First-principles data

We ran PBE+U on MgNiV4O8 [Cc] and found that its maximum atom-resolved spin moment is 1.880 μB.
When Nb2TiVO8 [Cm] (-2.4% biaxial strain in the (001) plane, other dimensions held) is calculated with HSE06, the maximum atom-resolved spin moment is 1.362 μB.
We ran r2SCAN on RbMnW2O8 [C2/c] and found that its maximum atom-resolved spin moment is 3.710 μB.
When NiPS3 (C2/m) is measured, the ordered moment is 1.05 μB (for Ni, by neutron diffraction). When NiPS3 [C2/m] is calculated with rVV10, the maximum atom-resolved spin moment is 1.178 μB.
When LaBiV2O8 [I-4m2] is calculated with PBE+U, the maximum atom-resolved spin moment is 0.000 μB.
When CeAl4 [I4/mmm] is calculated with PBEsol, the maximum atom-resolved spin moment is 0.521 μB.
We ran PBE+U on CoCrV2O8 [C2/m] and found that its maximum atom-resolved spin moment is 3.080 μB.
We ran HSE06 on CdSnCu2O4 [C2] and found that its maximum atom-resolved spin moment is 0.691 μB.